Simulation summary

potassium lanthanum sulfide [R$\bar{3}$m, #166], uniaxial strain ε = +3% along [1$\bar{1}$00] by PBEsol+D3 -> volume 28.3 Å³/atom; vs measured: unstrained KLaS2 (R-3m): volume = 28.79 Å³/atom (300 K, diffraction)